Calculated properties

compound, symmetry, system, theory, remark, atomic volume [Å3/atom], experimental value
hexagonal IrGa, "P6_3/mmc, No. 194", -, TM, -, 15.6, IrGa (Pm-3m): volume = 13.55 Å³/atom (diffraction)
monoclinic AuMnS2, "P2/c, No. 13", -, GGA-PBEsol, -, 16.3, -
MgCu2GeTe4, Pmm2, -, r²SCAN, -, 28.6, -
orthorhombic Co5CuTi6, "Cmmm, No. 65", (100)-plane biaxial strain: -1%, r²SCAN, doubtful, 13.4, -
tetragonal CdPb4SSe4, "I4/m, No. 87", -, GGA-PBEsol, -, 26.7, -
rhombohedral CuO2, "R-3m, No. 166", -, r2SCAN+rVV10, -, 9.6, CuO2 (Fmmm): volume = 18.93 Å³/atom (diffraction)
rhombohedral LiYTi2O6, "R3, No. 146", -, r²SCAN, -, 10.9, -
Zr2FeAl3, P63/mmc, -, MACE-MPA-0 (machine-learned potential), not the ground state, 16.5, -
WPt3, R-3m, -, HSE, -, 15.2, -
tetragonal Pd8Mn, "I4/mmm, No. 139", -, r2SCAN+rVV10, -, 14.7, -
bixbyite-type Ni2O3, -, -, GGA-PBEsol, doubtful, 9.0, -
triclinic C5H4N2O3Te2, "P-1, No. 2", at p = 2 GPa, r2SCAN+rVV10, -, 11.8, -
ScPt2Cd, Fm-3m, -, r²SCAN, -, 17.4, -
Ti2V2C3, R3m, at 12 GPa, GGA-PBEsol, -, 9.9, -
cubic V6NiPd, "Pm-3, No. 200", -, r²SCAN, -, 13.1, -
B19 TiPd, -, uniaxially strained by -2.4% along [100], r²SCAN, -, 15.3, unstrained TiPd (Pm-3m): volume = 16.08 Å³/atom (diffraction)
triclinic Cu2C3S3, "P-1, No. 2", at p = 6 GPa, PET-MAD-S 1.6 (machine-learned potential), -, 12.8, -
rhombohedral Na2InBiI6, "R3, No. 146", -, DFT-LDA, -, 37.2, -
tetragonal CuCdHgGaSe4, "I-4, No. 82", -, PET-OMAD-S (machine-learned potential), -, 24.8, -
tetragonal EuFCl, "P4/nmm, No. 129", uniaxially strained by +1% along [001], r²SCAN, -, 19.3, -
orthorhombic HfTiMo2Si4, "Pmm2, No. 25", -, GGA-PBEsol, -, 15.1, -
orthorhombic Sc2Ni2Ge3, "Cmcm, No. 63", (001)-plane biaxial strain: -0.5%, PET-OMat-S (machine-learned potential), -, 15.9, -
rhombohedral AcOH, "R-3m, No. 166", -, r²SCAN, -, 17.7, -
Co7Sn, Fm-3m, +2.4% uniaxial strain along [110], DFT-LDA, -, 11.2, -
L12 Ni3Si, -, (110)-plane biaxial strain: +1%, DFT-LDA, -, 10.2, -
BiScTe3, R3m, -, r²SCAN, -, 33.1, -
tetragonal ZrCo2Ge3, "I4/mmm, No. 139", -, PET-OMat-S (machine-learned potential), -, 15.6, -
Mg3Ni2In2, R-3m, -, r²SCAN, -, 17.6, -
tetragonal BaAg2SnSi, "I4mm, No. 107", -, r²SCAN, -, 24.2, -
orthorhombic Pb2ZnSSe2, "Cmc2_1, No. 36", -, GGA-PBEsol, -, 26.2, -
trigonal Co7Au2, "P-31m, No. 162", -, GGA-PBEsol, -, 12.0, -
monoclinic CsPF4, "C2, No. 5", -, PET-MAD-S 1.6 (machine-learned potential), -, 20.7, -